Simulation summary

(100)-oriented orthorhombic Cs$_2$I$_3$Rb surface (space group #71), film thickness 5.3 Å by DFT-PBEsol => ionization energy 5.40 eV
(0001)-oriented trigonal In$_2$Pd$_4$Ti$_3$ surface (space group #164), film thickness 8.5 Å by DFT (LDA) (remark: doubtful) => magnetic moment 0.00 μB per atom
Co4N (space group Pm-3m) by DFT-r2SCAN => lattice constant a 3.704 Å; vs lab value: a = 3.738 Å
hexagonal Al$_2$BaGa$_2$O$_7$ (space group #176) by DFT (LDA) => hole mass (harmonic mean over directions) 2.206 m_e